Formula & Symmetry & Case & observed & Method & Remark & Result \\
\hline
InGa6As5Sb2 & Imm2 & - & - & PET-OMAD-S (machine-learned potential) & - & lowest optical phonon at the zone centre (negative if imaginary) 34.07 cm⁻¹ \\
tetragonal GeNb₄S₄Si₃ & I4̄2m, #121 & - & - & rVV10 & - & lowest optical phonon at the zone centre (negative if imaginary) 100.9 cm⁻¹ \\
AlAsO4 & P3121 & +0.75% biaxial strain in the (0001) plane & - & PBEsol & - & lowest optical phonon at the zone centre (negative if imaginary) 45.79 cm⁻¹ \\
cubic Al₂OsTi & F4̄3m, #216 & - & - & SevenNet-l3i5 (machine-learned potential) & - & lowest optical phonon at the zone centre (negative if imaginary) 58.65 cm⁻¹ \\
TaNb3N4 & Cmm2 & - & - & SevenNet-l3i5 (machine-learned potential) & - & lowest optical phonon at the zone centre (negative if imaginary) 152.2 cm⁻¹ \\
tetragonal NiSn₄ & I4/mmm, #139 & - & - & r2SCAN & - & lowest optical phonon at the zone centre (negative if imaginary) 31.33 cm⁻¹ \\
cubic GeMg₆O₈ & Fm3̄m, #225 & - & - & r2SCAN & - & lowest optical phonon at the zone centre (negative if imaginary) 211.4 cm⁻¹; mean lattice thermal conductivity at 300 K 15.35 W/(m K); mean lattice thermal conductivity at 300 K with a single isotope of each element 15.80 W/(m K) \\
rhombohedral B₂HfO₆Pb & R3̄, #148 & - & - & r2SCAN & - & lowest optical phonon at the zone centre (negative if imaginary) 71.01 cm⁻¹ \\
BaSrSe2O6 & R-3 & - & - & HISS & - & lowest optical phonon at the zone centre (negative if imaginary) 78.69 cm⁻¹ \\
Sr3Lu4O9 & R32 & - & - & PBEsol & - & lowest optical phonon at the zone centre (negative if imaginary) -48.59 cm⁻¹; mean electronic relative permittivity 4.113; long-wavelength refractive index (mean over directions) 2.028; birefringence (extraordinary less ordinary index) 0.040 \\
chalcopyrite AuInS₂ & - & on the lattice of AgInS2 & - & PET-OMAD-S (machine-learned potential) & - & lowest optical phonon at the zone centre (negative if imaginary) -40.06 cm⁻¹ \\
monoclinic HfSi₆TaZr & P2, #3 & - & - & PBEsol & - & lowest optical phonon at the zone centre (negative if imaginary) 96.12 cm⁻¹; electron-phonon coupling constant λ 0.275; electrons' mean free path at 300 K 13.82 nm \\
tetragonal La₂PSe & P4/mmm, #123 & - & - & PET-OMat-S (machine-learned potential) & - & lowest optical phonon at the zone centre (negative if imaginary) 78.81 cm⁻¹ \\
trigonal GeSiSn & P3m1, #156 & - & - & LDA & - & lowest optical phonon at the zone centre (negative if imaginary) 35.41 cm⁻¹ \\
monoclinic ordered In₁.₅Al₀.₅S₃ & Cm, #8 & - & - & CHGNet 0.3.0+D3(BJ) (machine-learned potential) & - & lowest optical phonon at the zone centre (negative if imaginary) -54.61 cm⁻¹ \\
tetragonal CuOSY & P4/nmm, #129 & - & - & r2SCAN & - & lowest optical phonon at the zone centre (negative if imaginary) 37.41 cm⁻¹ \\
tetragonal CGe₅ & I4̄m2, #119 & - & - & PBEsol & metallic, and in good metals electrons carry most of the heat; the lattice part leaves out scattering by electrons, so may be too high & lowest optical phonon at the zone centre (negative if imaginary) 65.73 cm⁻¹; mean lattice thermal conductivity at 300 K 17.49 W/(m K); lattice thermal conductivity across the c axis at 300 K 18.67 W/(m K); lattice thermal conductivity along the c axis at 300 K 15.13 W/(m K); mean lattice thermal conductivity at 300 K with a single isotope of each element 19.24 W/(m K) \\
CaSnTe2 & R-3m & - & - & PBEsol & - & lowest optical phonon at the zone centre (negative if imaginary) 70.54 cm⁻¹ \\
ZrSnSe3Te & P3m1 & on the lattice of ZrTiSe3Te & - & rVV10 & - & lowest optical phonon at the zone centre (negative if imaginary) 24.70 cm⁻¹ \\
tetragonal CoPd₂Sc₃ & P4/mmm, #123 & - & - & r2SCAN & - & lowest optical phonon at the zone centre (negative if imaginary) 88.43 cm⁻¹ \\
tetragonal AgBr₄CoCu & I4̄, #82 & +3% uniaxial strain along [110], other dimensions held & - & r2SCAN & - & lowest optical phonon at the zone centre (negative if imaginary) 34.40 cm⁻¹ \\
hexagonal Si₂Y & P6/mmm, #191 & +1.2% shear strain between [0001] and [1-100] & - & r2SCAN & - & lowest optical phonon at the zone centre (negative if imaginary) 134.4 cm⁻¹ \\
tetragonal ordered Ti₀.₈Zr₀.₂ & I4/m, #87 & - & - & PBEsol & - & lowest optical phonon at the zone centre (negative if imaginary) 123.0 cm⁻¹; resistivity from phonons at 300 K (in the basal plane) 72.39 μΩ cm; resistivity from phonons at 300 K (along c) 81.98 μΩ cm; electron-phonon coupling constant λ 0.859; electrons' mean free path at 300 K 1.535 nm \\
Mg2CdPd3Zn2 & Immm & - & - & HSE06 & - & lowest optical phonon at the zone centre (negative if imaginary) 74.74 cm⁻¹ \\
tetragonal AgBr₂Rb & P4/nmm, #129 & - & - & PBEsol & - & lowest optical phonon at the zone centre (negative if imaginary) 22.54 cm⁻¹; mean electronic relative permittivity 3.651; long-wavelength refractive index (mean over directions) 1.911; birefringence (extraordinary less ordinary index) -0.084 \\
SnSe2 & R-3m & on the lattice of ZrSe2 & - & BEEF-vdW & - & lowest optical phonon at the zone centre (negative if imaginary) 103.5 cm⁻¹ \\
trigonal HfSSe & P3m1, #156 & -2% biaxial strain in the (0001) plane & - & PET-OMAD-S+D3(BJ) (machine-learned potential) & - & lowest optical phonon at the zone centre (negative if imaginary) 22.16 cm⁻¹ \\
γ-N₄Si₃ & - & +2.4% uniaxial strain along [001] & unstrained N4Si3 (P63/m): thermal conductivity 69 W/(m K) (in the basal plane, 300 K); unstrained N4Si3 (phase not stated): thermal conductivity 30 W/(m K) (bulk material); unstrained N4Si3 (β, P63/m): thermal conductivity 180 W/(m K) (single crystal, along c, single grain within a sintered ceramic, thermoreflectance microscopy) & PBEsol & - & lowest optical phonon at the zone centre (negative if imaginary) 297.8 cm⁻¹; mean lattice thermal conductivity at 300 K 100.8 W/(m K); lattice thermal conductivity across the c axis at 300 K 103.6 W/(m K); lattice thermal conductivity along the c axis at 300 K 95.13 W/(m K); mean lattice thermal conductivity at 300 K with a single isotope of each element 103.3 W/(m K) \\
triclinic AsGa₄In₂NP₄ & P1, #1 & - & - & HSE06 & - & lowest optical phonon at the zone centre (negative if imaginary) 70.16 cm⁻¹ \\
tetragonal BInNbTi₂ & P4/mmm, #123 & - & - & PBEsol & - & lowest optical phonon at the zone centre (negative if imaginary) 126.7 cm⁻¹; resistivity from phonons at 300 K (in the basal plane) 91.40 μΩ cm; resistivity from phonons at 300 K (along c) 72.30 μΩ cm; electron-phonon coupling constant λ 0.632; electrons' mean free path at 300 K 2.049 nm \\
hexagonal Hf₂InN & P6₃/mmc, #194 & - & - & PBEsol & - & lowest optical phonon at the zone centre (negative if imaginary) 50.39 cm⁻¹; resistivity from phonons at 300 K (in the basal plane) 22.10 μΩ cm; resistivity from phonons at 300 K (along c) 25.24 μΩ cm; electron-phonon coupling constant λ 0.329; electrons' mean free path at 300 K 8.373 nm \\
cubic Ba₂O₆TiZr & Fm3̄m, #225 & - & - & PBEsol & - & lowest optical phonon at the zone centre (negative if imaginary) 109.6 cm⁻¹; mean electronic relative permittivity 5.675; long-wavelength refractive index (mean over directions) 2.382; birefringence (extraordinary less ordinary index) 0.000 \\